Relaxed structures from a DFT study of interstitial O in MoTe2 (P63/mmc)

They can include metastable forms and reference structures, such as a clean host or a free molecule. Learned potentials proposed many of the starting structures, and made any amorphous part.

A periodic cell (Mo18OTe36, charge -2), relaxed in r2SCAN+rVV10:
55
Lattice="10.6266 0 0 5.3133 9.2029 0 0 0 14.1809" pbc="T T T"
Te 5.326 1.029 1.713
Te 1.855 1.071 1.714
Te 8.771 1.065 1.666
Te 3.543 4.103 1.719
Te 10.627 4.089 1.687
Te 5.31 7.064 1.674
Te 12.383 7.149 1.743
Te 8.857 7.161 1.691
Te 7.122 4.113 1.769
O 0.005 0.004 3.514
Mo 7.055 2.039 3.53
Mo 3.601 2.075 3.529
Mo 10.61 2.106 3.523
Mo 5.295 5.083 3.528
Mo 12.365 5.068 3.527
Mo 8.951 5.162 3.527
Mo 7.126 8.136 3.522
Mo 10.579 8.184 3.523
Mo 14.149 8.173 3.521
Te 5.326 1.018 5.341
Te 1.847 1.065 5.338
Te 3.548 4.1 5.337
Te 7.124 4.112 5.289
Te 12.384 7.152 5.305
Te 8.784 1.063 5.379
Te 10.629 4.086 5.363
Te 5.305 7.072 5.385
Te 8.856 7.163 5.359
Te 7.08 2.048 8.813
Te 10.622 2.044 8.824
Te 3.547 2.05 8.815
Te 5.313 5.112 8.812
Te 8.846 5.108 8.819
Te 12.397 5.112 8.829
Te 7.078 8.178 8.831
Te 10.624 8.182 8.827
Te 14.172 8.18 8.821
Mo 1.78 1.034 10.621
Mo 5.316 1.036 10.62
Mo 8.857 1.025 10.619
Mo 3.557 4.088 10.619
Mo 7.082 4.092 10.619
Mo 10.62 4.093 10.622
Mo 8.86 7.149 10.621
Mo 5.311 7.155 10.624
Mo 12.404 7.168 10.621
Te 3.549 2.047 12.425
Te 7.082 2.046 12.425
Te 10.622 2.041 12.418
Te 5.314 5.105 12.43
Te 8.848 5.103 12.422
Te 12.399 5.112 12.41
Te 7.081 8.177 12.412
Te 10.624 8.183 12.415
Te 14.17 8.182 12.422

A periodic cell (Mo18OTe36), relaxed in r2SCAN+rVV10 with forces of up to 0.15 eV/Å left:
55
Lattice="10.6266 0 0 5.3133 9.2029 0 0 0 14.1809" pbc="T T T"
Te 5.316 1.01 1.737
Te 1.855 1.073 1.673
Te 8.771 1.078 1.671
Te 3.533 4.098 1.736
Te 7.099 4.099 1.734
Te 10.635 4.101 1.722
Te 5.32 7.058 1.673
Te 8.865 7.164 1.718
Te 12.418 7.17 1.697
Mo 3.546 2.046 3.529
Mo 7.061 2.054 3.529
Mo 10.631 2.057 3.525
Mo 5.31 5.083 3.53
Mo 8.872 5.125 3.526
Mo 12.389 5.146 3.527
Mo 7.099 8.177 3.523
Mo 10.649 8.152 3.527
Mo 14.153 8.17 3.524
O 15.933 9.198 3.52
Te 5.316 1.008 5.32
Te 3.531 4.099 5.321
Te 7.101 4.1 5.323
Te 10.636 4.099 5.33
Te 8.864 7.163 5.333
Te 1.853 1.068 5.382
Te 8.777 1.078 5.382
Te 5.321 7.061 5.385
Te 12.42 7.169 5.355
Te 3.545 2.046 8.826
Te 7.079 2.045 8.822
Te 10.626 2.045 8.826
Te 5.312 5.111 8.821
Te 8.853 5.11 8.826
Te 12.392 5.113 8.824
Te 7.082 8.18 8.826
Te 10.625 8.176 8.825
Te 14.169 8.18 8.828
Mo 1.776 1.028 10.62
Mo 5.32 1.023 10.62
Mo 8.858 1.03 10.619
Mo 3.546 4.098 10.617
Mo 7.084 4.093 10.618
Mo 10.629 4.094 10.622
Mo 5.319 7.159 10.62
Mo 8.859 7.161 10.619
Mo 12.401 7.161 10.62
Te 3.546 2.047 12.412
Te 7.08 2.045 12.415
Te 10.625 2.043 12.415
Te 5.311 5.107 12.416
Te 8.851 5.111 12.413
Te 12.395 5.112 12.413
Te 7.083 8.179 12.413
Te 10.624 8.175 12.415
Te 14.169 8.18 12.411

A periodic cell (Mo18OTe36, charge +2), relaxed in r2SCAN+rVV10 with forces of up to 0.14 eV/Å left:
55
Lattice="10.6266 0 0 5.3133 9.2029 0 0 0 14.1809" pbc="T T T"
Te 1.782 1.015 1.692
Te 8.843 1.015 1.697
Te 3.547 4.098 1.705
Te 7.086 4.098 1.704
Te 8.858 7.149 1.705
Te 12.401 7.149 1.706
Te 5.314 7.151 1.748
Te 5.309 1.017 1.752
Te 10.627 4.104 1.799
Mo 10.625 1.964 3.504
Mo 3.502 2.064 3.51
Mo 7.103 2.064 3.507
Mo 5.311 5.072 3.524
Mo 8.778 5.143 3.537
Mo 12.465 5.139 3.535
Mo 10.625 8.128 3.518
Mo 7.115 8.185 3.502
Mo 14.135 8.184 3.508
Te 10.628 4.081 5.192
Te 1.789 0.996 5.308
Te 5.311 1.023 5.274
Te 8.838 1.004 5.302
Te 3.562 4.085 5.339
Te 7.068 4.08 5.341
Te 5.32 7.162 5.281
Te 8.846 7.18 5.336
Te 12.409 7.176 5.337
Te 10.642 2.718 7.774
Te 10.626 8.193 8.829
Te 3.454 1.986 8.898
Te 7.153 1.99 8.905
Te 5.32 5.114 8.854
Te 8.792 5.186 8.889
Te 12.475 5.166 8.867
Te 7.027 8.243 8.868
Te 14.213 8.227 8.897
O 10.637 1.809 9.81
Mo 10.644 3.799 10.485
Mo 3.567 4.065 10.648
Mo 7.078 4.067 10.649
Mo 5.308 0.98 10.664
Mo 5.336 7.157 10.695
Mo 12.378 7.21 10.669
Mo 8.845 7.254 10.671
Mo 1.675 0.997 10.763
Mo 8.953 1.018 10.757
Te 12.322 5.042 12.33
Te 8.936 5.069 12.318
Te 3.531 2.017 12.469
Te 7.079 2.017 12.463
Te 5.321 5.077 12.472
Te 7.085 8.16 12.536
Te 10.623 8.177 12.494
Te 14.158 8.153 12.494
Te 10.622 2.055 12.667

A periodic cell (Mo18OTe36, charge -1, atomic moments summing to 0.9 μB), relaxed in r2SCAN+rVV10 with forces of up to 0.14 eV/Å left:
55
Lattice="10.6266 0 0 5.3133 9.2029 0 0 0 14.1809" pbc="T T T"
Te 5.321 1.019 1.725
Te 1.845 1.067 1.702
Te 8.78 1.067 1.671
Te 3.539 4.1 1.728
Te 10.632 4.096 1.703
Te 5.313 7.069 1.674
Te 8.862 7.162 1.703
Te 12.396 7.158 1.725
Te 7.113 4.108 1.755
O 0.003 0.001 3.524
Mo 7.062 2.042 3.526
Mo 3.575 2.061 3.526
Mo 10.618 2.093 3.529
Mo 5.301 5.089 3.528
Mo 8.918 5.147 3.527
Mo 12.373 5.101 3.528
Mo 7.12 8.148 3.526
Mo 10.605 8.169 3.526
Mo 14.151 8.17 3.527
Te 5.32 1.017 5.328
Te 3.54 4.099 5.327
Te 7.114 4.106 5.299
Te 12.396 7.159 5.329
Te 1.847 1.065 5.352
Te 8.781 1.067 5.38
Te 10.633 4.096 5.352
Te 5.312 7.067 5.386
Te 8.863 7.162 5.351
Te 3.545 2.046 8.819
Te 7.079 2.046 8.822
Te 10.625 2.044 8.824
Te 5.312 5.111 8.817
Te 8.853 5.111 8.822
Te 12.394 5.112 8.825
Te 7.081 8.18 8.826
Te 10.625 8.18 8.825
Te 14.168 8.179 8.822
Mo 1.778 1.03 10.619
Mo 5.316 1.028 10.62
Mo 8.858 1.024 10.618
Mo 3.55 4.092 10.617
Mo 7.086 4.095 10.619
Mo 10.626 4.093 10.621
Mo 5.314 7.159 10.62
Mo 8.859 7.158 10.618
Mo 12.402 7.164 10.619
Te 3.545 2.046 12.419
Te 7.082 2.046 12.416
Te 10.624 2.042 12.415
Te 5.312 5.107 12.42
Te 8.852 5.11 12.416
Te 12.397 5.111 12.411
Te 7.082 8.179 12.412
Te 10.624 8.178 12.415
Te 14.168 8.179 12.416

A periodic cell (Mo18OTe36, charge +1, atomic moments summing to 0.8 μB), relaxed in r2SCAN+rVV10 with forces of up to 0.19 eV/Å left:
55
Lattice="10.6266 0 0 5.3133 9.2029 0 0 0 14.1809" pbc="T T T"
Te 5.315 1.01 1.732
Te 1.843 1.068 1.696
Te 8.784 1.082 1.704
Te 3.532 4.1 1.729
Te 7.099 4.1 1.715
Te 10.635 4.111 1.719
Te 5.326 7.063 1.707
Te 8.872 7.158 1.715
Te 12.411 7.165 1.691
Mo 3.556 2.054 3.528
Mo 7.045 2.07 3.526
Mo 10.633 2.083 3.53
Mo 5.315 5.056 3.53
Mo 8.862 5.12 3.528
Mo 12.392 5.147 3.53
Mo 7.121 8.167 3.527
Mo 10.651 8.152 3.527
Mo 14.127 8.157 3.529
O 15.926 9.193 3.528
Te 5.317 1.01 5.323
Te 3.532 4.097 5.329
Te 7.101 4.096 5.341
Te 10.634 4.111 5.339
Te 8.873 7.157 5.34
Te 1.844 1.067 5.361
Te 8.784 1.083 5.352
Te 5.327 7.062 5.351
Te 12.41 7.165 5.367
Te 3.537 2.045 8.825
Te 7.08 2.046 8.826
Te 10.622 2.044 8.824
Te 5.311 5.116 8.822
Te 8.852 5.115 8.827
Te 12.394 5.115 8.825
Te 7.079 8.182 8.824
Te 10.625 8.182 8.828
Te 14.171 8.183 8.824
Mo 1.776 1.027 10.617
Mo 5.317 1.026 10.619
Mo 8.859 1.028 10.616
Mo 3.545 4.094 10.617
Mo 7.088 4.094 10.618
Mo 10.632 4.091 10.617
Mo 5.318 7.16 10.619
Mo 8.857 7.165 10.619
Mo 12.407 7.165 10.617
Te 3.539 2.039 12.411
Te 7.086 2.04 12.414
Te 10.626 2.039 12.411
Te 5.312 5.109 12.409
Te 8.856 5.109 12.408
Te 12.398 5.11 12.407
Te 7.08 8.177 12.411
Te 10.627 8.175 12.411
Te 14.172 8.179 12.411

A periodic cell (Mo38OTe76), relaxed in r2SCAN+rVV10 with forces of up to 0.13 eV/Å left:
115
Lattice="-12.3977 -9.2029 0 -14.1688 6.1353 0 -7.0844 0 -14.1809" pbc="T T T"
Te -17.621 -8.131 -12.488
Te -19.481 -5.125 -12.454
Te -10.619 -2.041 -12.456
Te -8.949 1.074 -12.487
Te -21.254 3.984 -12.486
Te -17.72 4.092 -12.455
Te -26.576 -5.115 -12.432
Te -23.034 -5.098 -12.43
Te -15.931 -5.099 -12.432
Te -21.25 -2.054 -12.431
Te -17.708 -2.058 -12.433
Te -28.32 -2.049 -12.429
Te -24.797 -2.046 -12.443
Te -14.163 -2.038 -12.433
Te -26.562 1.03 -12.432
Te -23.036 1.006 -12.432
Te -19.472 1.005 -12.433
Te -15.952 1.022 -12.432
Te -12.419 1.021 -12.432
Mo -19.482 -7.141 -10.637
Mo -15.907 -7.139 -10.636
Mo -28.357 -4.104 -10.636
Mo -24.809 -4.079 -10.636
Mo -21.236 -4.103 -10.637
Mo -17.726 -4.105 -10.637
Mo -14.162 -4.079 -10.637
Mo -26.552 -1.02 -10.637
Mo -23.032 -1.04 -10.637
Mo -19.475 -1.037 -10.637
Mo -15.942 -1.025 -10.637
Mo -12.38 -1.03 -10.637
Mo -8.875 -1.034 -10.636
O -7.088 -0.004 -10.639
Mo -21.253 1.999 -10.636
Mo -14.186 2.042 -10.636
Mo -24.796 2.066 -10.637
Mo -17.717 2.062 -10.636
Mo -10.665 2.064 -10.636
Mo -19.465 5.1 -10.636
Te -17.62 -8.131 -8.784
Te -23.033 -5.096 -8.843
Te -19.481 -5.126 -8.82
Te -15.931 -5.097 -8.84
Te -12.393 -5.107 -8.842
Te -21.251 -2.054 -8.842
Te -17.709 -2.057 -8.841
Te -28.32 -2.049 -8.843
Te -24.798 -2.046 -8.831
Te -14.164 -2.038 -8.841
Te -10.62 -2.04 -8.817
Te -23.037 1.005 -8.843
Te -19.472 1.004 -8.839
Te -15.952 1.021 -8.839
Te -12.417 1.02 -8.839
Te -8.947 1.074 -8.784
Te -21.253 3.982 -8.785
Te -17.72 4.092 -8.816
Te -14.179 4.088 -8.84
Te -19.484 -7.158 -5.344
Te -15.937 -7.155 -5.343
Te -12.397 -7.158 -5.34
Te -24.796 -4.089 -5.338
Te -21.254 -4.091 -5.341
Te -17.712 -4.089 -5.342
Te -14.167 -4.09 -5.341
Te -10.627 -4.091 -5.342
Te -23.023 -1.023 -5.34
Te -19.48 -1.022 -5.342
Te -15.939 -1.022 -5.341
Te -12.397 -1.022 -5.341
Te -8.854 -1.023 -5.344
Te -5.314 -1.023 -5.344
Te -21.253 2.041 -5.343
Te -17.712 2.045 -5.343
Te -14.169 2.046 -5.34
Te -10.632 2.048 -5.341
Te -15.939 5.114 -5.341
Mo -14.169 -8.179 -3.543
Mo -23.024 -5.111 -3.542
Mo -19.482 -5.113 -3.546
Mo -15.94 -5.111 -3.546
Mo -12.397 -5.113 -3.544
Mo -8.855 -5.113 -3.545
Mo -24.794 -2.044 -3.542
Mo -21.25 -2.045 -3.546
Mo -17.71 -2.045 -3.545
Mo -14.168 -2.045 -3.545
Mo -10.625 -2.046 -3.546
Mo -7.084 -2.046 -3.548
Mo -19.481 1.022 -3.545
Mo -15.941 1.023 -3.546
Mo -12.398 1.022 -3.544
Mo -8.857 1.023 -3.548
Mo -5.314 1.024 -3.55
Mo -17.711 4.09 -3.547
Mo -14.168 4.09 -3.543
Te -15.945 -7.156 -1.751
Te -8.854 -1.023 -1.751
Te -5.314 -1.021 -1.753
Te -7.086 2.044 -1.751
Te -12.399 -7.158 -1.747
Te -24.796 -4.089 -1.747
Te -21.251 -4.09 -1.748
Te -17.711 -4.09 -1.749
Te -14.17 -4.09 -1.749
Te -10.626 -4.09 -1.749
Te -7.084 -4.089 -1.75
Te -23.019 -1.02 -1.748
Te -19.482 -1.022 -1.749
Te -15.939 -1.022 -1.749
Te -12.395 -1.024 -1.749
Te -17.712 2.047 -1.749
Te -14.171 2.041 -1.748
Te -10.626 2.044 -1.749
Te -15.941 5.113 -1.749

A periodic cell (Mo38OTe76, charge -1, atomic moments summing to 0.9 μB), relaxed in r2SCAN+rVV10 with forces of up to 0.14 eV/Å left:
115
Lattice="-12.3977 -9.2029 0 -14.1688 6.1353 0 -7.0844 0 -14.1809" pbc="T T T"
Te -17.617 -8.129 -12.482
Te -19.466 -5.101 -12.457
Te -10.61 -2.036 -12.451
Te -8.914 1.078 -12.491
Te -21.236 4.01 -12.486
Te -17.692 4.097 -12.455
Te -26.549 -5.106 -12.434
Te -23.007 -5.091 -12.424
Te -15.924 -5.092 -12.43
Te -28.309 -2.046 -12.428
Te -24.778 -2.033 -12.438
Te -21.233 -2.035 -12.435
Te -17.693 -2.037 -12.435
Te -14.152 -2.032 -12.431
Te -26.554 1.034 -12.435
Te -23.021 1.023 -12.43
Te -19.453 1.026 -12.429
Te -15.922 1.034 -12.434
Te -12.391 1.027 -12.435
Mo -19.467 -7.102 -10.637
Mo -15.883 -7.128 -10.635
Mo -28.329 -4.105 -10.636
Mo -24.788 -4.07 -10.636
Mo -21.21 -4.076 -10.636
Mo -17.716 -4.082 -10.637
Mo -14.15 -4.075 -10.636
Mo -26.541 -1.009 -10.637
Mo -23.007 -1.023 -10.636
Mo -19.461 -1.02 -10.637
Mo -15.925 -1.011 -10.637
Mo -12.37 -1.024 -10.636
Mo -8.866 -1.025 -10.636
O -7.065 0.009 -10.638
Mo -21.239 2.016 -10.637
Mo -24.791 2.066 -10.637
Mo -17.679 2.073 -10.636
Mo -14.153 2.051 -10.636
Mo -10.641 2.067 -10.636
Mo -19.426 5.1 -10.636
Te -17.618 -8.13 -8.789
Te -23.007 -5.09 -8.848
Te -19.465 -5.102 -8.816
Te -15.923 -5.091 -8.842
Te -12.383 -5.101 -8.839
Te -28.307 -2.046 -8.843
Te -24.779 -2.034 -8.835
Te -21.232 -2.035 -8.838
Te -17.694 -2.038 -8.84
Te -14.153 -2.032 -8.843
Te -10.61 -2.037 -8.823
Te -23.02 1.021 -8.843
Te -19.452 1.027 -8.845
Te -15.921 1.032 -8.838
Te -12.391 1.026 -8.837
Te -8.914 1.077 -8.782
Te -21.233 4.008 -8.787
Te -17.692 4.098 -8.817
Te -14.15 4.095 -8.839
Te -19.483 -7.156 -5.346
Te -15.936 -7.155 -5.344
Te -12.397 -7.159 -5.341
Te -24.796 -4.089 -5.339
Te -21.255 -4.09 -5.342
Te -17.712 -4.089 -5.344
Te -14.168 -4.09 -5.341
Te -10.629 -4.092 -5.342
Te -23.024 -1.024 -5.341
Te -19.48 -1.023 -5.344
Te -15.939 -1.022 -5.341
Te -12.397 -1.022 -5.342
Te -8.854 -1.023 -5.347
Te -5.313 -1.022 -5.346
Te -21.254 2.04 -5.346
Te -17.712 2.044 -5.344
Te -14.168 2.047 -5.34
Te -10.63 2.049 -5.341
Te -15.938 5.114 -5.34
Mo -7.085 -2.047 -3.55
Mo -5.314 1.024 -3.551
Mo -14.17 -8.179 -3.542
Mo -23.025 -5.11 -3.542
Mo -19.483 -5.111 -3.545
Mo -15.942 -5.112 -3.546
Mo -12.4 -5.114 -3.544
Mo -8.855 -5.113 -3.546
Mo -24.795 -2.045 -3.541
Mo -21.251 -2.046 -3.546
Mo -17.712 -2.045 -3.545
Mo -14.168 -2.044 -3.545
Mo -10.625 -2.045 -3.546
Mo -19.483 1.021 -3.546
Mo -15.941 1.023 -3.546
Mo -12.399 1.021 -3.544
Mo -8.855 1.021 -3.549
Mo -17.712 4.09 -3.548
Mo -14.168 4.09 -3.541
Te -5.314 -1.021 -1.753
Te -7.084 2.044 -1.751
Te -15.945 -7.155 -1.748
Te -12.398 -7.16 -1.744
Te -24.795 -4.088 -1.744
Te -21.251 -4.089 -1.746
Te -17.71 -4.09 -1.746
Te -14.171 -4.09 -1.747
Te -10.625 -4.091 -1.749
Te -7.083 -4.089 -1.75
Te -23.02 -1.02 -1.746
Te -19.482 -1.022 -1.747
Te -15.939 -1.023 -1.748
Te -12.395 -1.024 -1.748
Te -8.852 -1.023 -1.749
Te -17.711 2.046 -1.749
Te -14.169 2.041 -1.744
Te -10.624 2.044 -1.749
Te -15.941 5.112 -1.747

A periodic cell (Mo18OTe36, charge +2), relaxed in HSE06:
55
Lattice="10.6266 0 0 5.3133 9.2029 0 0 0 14.1809" pbc="T T T"
Te 1.779 1.016 1.724
Te 8.845 1.015 1.727
Te 3.543 4.1 1.735
Te 7.087 4.098 1.732
Te 8.857 7.147 1.732
Te 12.398 7.146 1.734
Te 5.309 1.019 1.779
Te 10.627 4.101 1.826
Te 5.314 7.15 1.773
Mo 10.625 1.967 3.515
Mo 3.503 2.066 3.515
Mo 7.105 2.066 3.512
Mo 5.313 5.071 3.526
Mo 8.785 5.141 3.545
Mo 12.46 5.138 3.543
Mo 10.624 8.13 3.522
Mo 7.118 8.185 3.506
Mo 14.132 8.183 3.509
Te 10.628 4.077 5.192
Te 1.79 0.993 5.288
Te 5.311 1.024 5.256
Te 8.834 0.999 5.283
Te 3.56 4.086 5.319
Te 7.068 4.081 5.321
Te 5.318 7.162 5.259
Te 8.846 7.178 5.316
Te 12.407 7.175 5.315
Te 10.64 2.744 7.792
Te 3.463 1.983 8.917
Te 7.149 1.987 8.924
Te 5.32 5.111 8.873
Te 8.785 5.187 8.906
Te 12.479 5.166 8.886
Te 7.026 8.246 8.884
Te 10.627 8.191 8.852
Te 14.217 8.231 8.917
O 10.638 1.817 9.797
Mo 10.644 3.804 10.481
Mo 3.563 4.062 10.639
Mo 7.077 4.064 10.641
Mo 5.308 0.975 10.668
Mo 8.958 1.022 10.75
Mo 5.336 7.155 10.69
Mo 8.838 7.247 10.665
Mo 12.385 7.2 10.666
Mo 1.67 1.001 10.754
Te 12.329 5.039 12.309
Te 8.931 5.067 12.293
Te 3.53 2.016 12.44
Te 7.084 2.016 12.435
Te 5.321 5.074 12.442
Te 7.083 8.165 12.506
Te 10.623 8.17 12.466
Te 14.162 8.158 12.465
Te 10.624 2.058 12.636

A periodic cell (Mo18OTe36), relaxed in HSE06 with forces of up to 0.12 eV/Å left:
55
Lattice="10.6266 0 0 5.3133 9.2029 0 0 0 14.1809" pbc="T T T"
Te 1.854 1.072 1.696
Te 8.77 1.078 1.694
Te 10.635 4.1 1.745
Te 5.319 7.057 1.696
Te 8.864 7.164 1.742
Te 12.417 7.169 1.72
Te 5.315 1.009 1.76
Te 3.532 4.098 1.758
Te 7.098 4.098 1.757
Mo 3.546 2.046 3.529
Mo 7.062 2.054 3.529
Mo 10.632 2.057 3.525
Mo 5.311 5.084 3.53
Mo 8.873 5.126 3.526
Mo 12.389 5.146 3.527
Mo 7.1 8.178 3.523
Mo 10.65 8.152 3.527
Mo 14.153 8.171 3.524
O 15.933 9.198 3.52
Te 5.315 1.007 5.297
Te 3.53 4.099 5.298
Te 7.1 4.099 5.3
Te 10.635 4.098 5.306
Te 8.863 7.163 5.31
Te 12.419 7.169 5.332
Te 1.852 1.067 5.359
Te 8.776 1.078 5.359
Te 5.32 7.06 5.362
Te 3.546 2.047 8.849
Te 7.08 2.046 8.845
Te 10.627 2.046 8.849
Te 5.313 5.112 8.844
Te 8.854 5.111 8.849
Te 12.393 5.114 8.847
Te 7.083 8.181 8.849
Te 10.626 8.177 8.848
Te 14.17 8.181 8.851
Mo 1.775 1.027 10.62
Mo 5.319 1.022 10.62
Mo 8.857 1.029 10.619
Mo 3.546 4.097 10.617
Mo 7.083 4.092 10.618
Mo 10.629 4.093 10.622
Mo 5.318 7.158 10.62
Mo 8.858 7.16 10.619
Mo 12.4 7.16 10.62
Te 3.547 2.047 12.389
Te 7.081 2.046 12.392
Te 10.626 2.044 12.392
Te 5.312 5.108 12.393
Te 8.852 5.112 12.39
Te 12.396 5.113 12.39
Te 7.084 8.18 12.39
Te 10.625 8.175 12.392
Te 14.17 8.181 12.388

A periodic cell (Mo18OTe36, charge -1, net moment 1 μB), relaxed in HSE06 with forces of up to 0.15 eV/Å left:
55
Lattice="10.6266 0 0 5.3133 9.2029 0 0 0 14.1809" pbc="T T T"
Te 5.319 1.019 1.747
Te 1.847 1.067 1.721
Te 8.78 1.065 1.702
Te 10.632 4.096 1.729
Te 5.313 7.07 1.704
Te 8.864 7.161 1.732
Te 12.395 7.157 1.749
Te 3.536 4.099 1.751
Te 7.112 4.107 1.78
Mo 7.052 2.045 3.527
Mo 3.575 2.061 3.527
Mo 10.629 2.089 3.527
Mo 5.297 5.074 3.528
Mo 8.925 5.148 3.528
Mo 12.368 5.105 3.528
Mo 7.125 8.162 3.526
Mo 10.611 8.169 3.527
Mo 14.146 8.168 3.526
O 5.314 9.202 3.525
Te 5.319 1.017 5.308
Te 1.846 1.065 5.333
Te 8.782 1.065 5.35
Te 3.537 4.098 5.304
Te 7.112 4.106 5.276
Te 10.632 4.095 5.326
Te 8.864 7.161 5.322
Te 12.395 7.157 5.305
Te 5.312 7.07 5.354
Te 3.545 2.047 8.845
Te 7.08 2.047 8.846
Te 10.626 2.045 8.847
Te 5.313 5.111 8.844
Te 8.853 5.111 8.847
Te 12.396 5.112 8.848
Te 7.082 8.181 8.849
Te 10.626 8.18 8.847
Te 14.168 8.18 8.847
Mo 1.776 1.028 10.619
Mo 5.316 1.026 10.62
Mo 8.858 1.026 10.618
Mo 3.548 4.093 10.618
Mo 7.085 4.094 10.619
Mo 10.627 4.093 10.62
Mo 5.314 7.158 10.619
Mo 8.859 7.159 10.618
Mo 12.401 7.163 10.619
Te 3.545 2.046 12.393
Te 7.082 2.046 12.392
Te 10.626 2.043 12.391
Te 5.313 5.108 12.394
Te 8.853 5.111 12.391
Te 12.398 5.112 12.389
Te 7.083 8.18 12.389
Te 10.626 8.179 12.392
Te 14.169 8.18 12.391

A periodic cell (Mo18OTe36, charge -2), relaxed in HSE06:
55
Lattice="10.6266 0 0 5.3133 9.2029 0 0 0 14.1809" pbc="T T T"
Te 5.324 1.03 1.733
Te 1.847 1.065 1.739
Te 8.779 1.06 1.693
Te 3.545 4.1 1.741
Te 10.627 4.088 1.711
Te 5.309 7.074 1.699
Te 8.856 7.161 1.717
Te 7.123 4.114 1.797
Te 12.38 7.147 1.772
O 0.005 0.003 3.519
Mo 7.053 2.036 3.528
Mo 3.602 2.075 3.527
Mo 10.609 2.107 3.526
Mo 5.292 5.083 3.526
Mo 12.365 5.065 3.528
Mo 8.964 5.168 3.527
Mo 7.126 8.135 3.526
Mo 10.577 8.187 3.524
Mo 14.147 8.172 3.525
Te 5.324 1.022 5.32
Te 1.845 1.064 5.313
Te 3.549 4.097 5.314
Te 7.125 4.112 5.258
Te 10.628 4.086 5.34
Te 12.38 7.149 5.279
Te 8.857 7.162 5.336
Te 8.785 1.061 5.354
Te 5.304 7.074 5.359
Te 3.545 2.049 8.84
Te 7.081 2.049 8.841
Te 10.623 2.044 8.846
Te 5.314 5.112 8.839
Te 8.85 5.11 8.844
Te 10.625 8.182 8.85
Te 14.171 8.18 8.844
Te 12.397 5.112 8.853
Te 7.08 8.179 8.851
Mo 1.778 1.032 10.62
Mo 5.314 1.033 10.62
Mo 8.859 1.024 10.618
Mo 3.555 4.088 10.62
Mo 7.083 4.094 10.619
Mo 10.62 4.092 10.621
Mo 5.312 7.157 10.622
Mo 8.858 7.152 10.62
Mo 12.404 7.167 10.62
Te 3.547 2.046 12.399
Te 7.083 2.047 12.397
Te 10.624 2.042 12.395
Te 5.315 5.107 12.402
Te 8.85 5.106 12.397
Te 12.399 5.111 12.387
Te 7.082 8.179 12.39
Te 10.626 8.182 12.391
Te 14.17 8.182 12.398

A periodic cell (Mo18OTe36, charge +1, net moment 1 μB), relaxed in HSE06 with forces of up to 0.16 eV/Å left:
55
Lattice="10.6266 0 0 5.3133 9.2029 0 0 0 14.1809" pbc="T T T"
Te 1.842 1.067 1.72
Te 8.784 1.081 1.728
Te 7.098 4.1 1.738
Te 10.634 4.11 1.742
Te 5.325 7.062 1.73
Te 8.871 7.157 1.738
Te 12.41 7.164 1.714
Te 5.314 1.009 1.755
Te 3.531 4.099 1.752
Mo 3.557 2.054 3.528
Mo 7.046 2.07 3.526
Mo 10.634 2.083 3.53
Mo 5.315 5.056 3.53
Mo 8.863 5.12 3.528
Mo 12.393 5.147 3.53
Mo 7.122 8.167 3.527
Mo 10.652 8.153 3.527
Mo 14.128 8.157 3.529
O 15.926 9.193 3.528
Te 5.316 1.009 5.3
Te 1.843 1.067 5.337
Te 8.783 1.082 5.329
Te 3.531 4.096 5.306
Te 7.1 4.096 5.318
Te 10.633 4.11 5.316
Te 5.326 7.062 5.327
Te 8.871 7.156 5.317
Te 12.409 7.165 5.344
Te 3.538 2.046 8.848
Te 7.081 2.047 8.85
Te 10.623 2.044 8.847
Te 5.312 5.117 8.845
Te 8.853 5.115 8.85
Te 12.395 5.116 8.848
Te 7.08 8.183 8.847
Te 14.172 8.184 8.847
Te 10.625 8.183 8.851
Mo 1.775 1.026 10.617
Mo 5.316 1.025 10.619
Mo 8.858 1.028 10.616
Mo 3.545 4.093 10.617
Mo 7.087 4.093 10.618
Mo 10.631 4.09 10.617
Mo 5.317 7.16 10.619
Mo 8.856 7.164 10.619
Mo 12.406 7.165 10.617
Te 3.54 2.04 12.388
Te 7.087 2.041 12.39
Te 10.626 2.04 12.388
Te 5.313 5.109 12.386
Te 8.856 5.109 12.385
Te 12.399 5.111 12.384
Te 7.081 8.178 12.388
Te 10.628 8.175 12.388
Te 14.173 8.18 12.388

A periodic cell (Mo18OTe36, charge +2), relaxed in DD-RSH-CAM with forces of up to 0.15 eV/Å left:
55
Lattice="10.6266 0 0 5.3133 9.2029 0 0 0 14.1809" pbc="T T T"
Te 1.78 1.015 1.718
Te 8.844 1.015 1.722
Te 3.544 4.1 1.729
Te 7.087 4.099 1.727
Te 8.857 7.148 1.727
Te 12.398 7.146 1.729
Te 5.309 1.019 1.776
Te 10.627 4.102 1.824
Te 5.314 7.15 1.769
Mo 10.626 1.964 3.512
Mo 3.503 2.066 3.515
Mo 7.105 2.066 3.512
Mo 5.312 5.071 3.527
Mo 8.781 5.143 3.544
Mo 12.464 5.139 3.542
Mo 10.624 8.13 3.522
Mo 7.118 8.185 3.505
Mo 14.132 8.183 3.51
Te 10.628 4.076 5.187
Te 1.79 0.993 5.293
Te 5.311 1.024 5.259
Te 8.835 0.999 5.287
Te 3.561 4.086 5.324
Te 7.068 4.081 5.326
Te 5.318 7.163 5.263
Te 8.846 7.179 5.321
Te 12.407 7.175 5.32
Te 10.641 2.734 7.793
Te 10.627 8.193 8.844
Te 3.459 1.983 8.913
Te 7.151 1.987 8.92
Te 5.32 5.111 8.868
Te 8.788 5.186 8.905
Te 12.477 5.164 8.884
Te 7.025 8.246 8.879
Te 14.216 8.231 8.913
O 10.638 1.817 9.803
Mo 10.644 3.801 10.483
Mo 3.565 4.062 10.64
Mo 7.077 4.064 10.641
Mo 5.307 0.976 10.665
Mo 5.336 7.155 10.689
Mo 12.381 7.203 10.666
Mo 8.839 7.252 10.666
Mo 1.668 1.002 10.755
Mo 8.96 1.023 10.75
Te 12.327 5.039 12.31
Te 8.932 5.068 12.295
Te 3.529 2.015 12.443
Te 7.084 2.015 12.437
Te 5.321 5.074 12.447
Te 7.083 8.165 12.509
Te 10.622 8.173 12.471
Te 14.161 8.158 12.467
Te 10.623 2.057 12.647
